At the DFT (r2SCAN) level, Ta2Ni9Zn (space group P4/mmm) shows a modulus of rigidity of 108 GPa, an elastic modulus (E) of 278 GPa, a transverse contraction ratio of 0.29, a D_calc of 11.3 g/cm3, a bulk modulus B of 224 GPa and a universal anisotropy of 0.48.
At the r²SCAN shifted to the HSE06 gap level, Ba2CuUO6 (space group I4/m) shows a long-wavelength index of refraction of 2.13, an optical permittivity ε_opt of 4.52, a refractive index at a wavelength of 589 nm of 2.19, a double refraction at long wavelengths of 0.088, a 589 nm birefringence of 0.119 and an Abbe no. of 21.
According to DFT (r2SCAN), Ag2SnSb (space group C2/m) has a V/N of 22.8 Å3/atom.
At the r²SCAN+rVV10 level, C12H15BN2 (space group P2_1/m) shows a V/N of 8.8 Å3/atom.
At the DFT (r2SCAN) level, elpasolite K2NaAlH6 shows an EFG Vzz (K) of 0.00 ×10²¹ V/m², an EFG Vzz (Na) of 0.00 ×10²¹ V/m², an EFG Vzz (Al) of 0.00 ×10²¹ V/m², an EFG Vzz (H) of 0.65 ×10²¹ V/m², an EFG asymmetry parameter η at the H site of 0.00 and a H NQCC (absolute value) of 0.045 MHz.
According to DFT (r2SCAN), Hf8Rh3Ag (space group P4/mmm) has a bare plasma frequency ωpl of 3.59 eV, a r.m.s. Fermi speed of 3.95 ×10⁵ m/s, a product of electrical resistivity ρ and carrier mean free path λ of 16.3 ×10⁻¹⁶ Ω m², a smallest intraband plasma frequency of 2.11 eV, a ħω_p (max) of 4.14 eV and a figure of merit ρλ along the optimal transport axis of 12.4 ×10⁻¹⁶ Ω m².
According to r²SCAN+rVV10, TlGaTe2 (space group I4/mcm) has an ab-plane hole mass of 0.33 m0 and a c-axis hole mass mh,c of 3.6 m0. Experiment gives it a hole mass of 0.73 m_e (Hall effect analysis).
At the r²SCAN+rVV10 level, CaLaTe2 (space group R-3m) shows an imaginary dielectric function ε2 (interband only) at 3 eV of 3.3 and an imaginary dielectric function ε2 (interband only) at 5 eV of 7.6.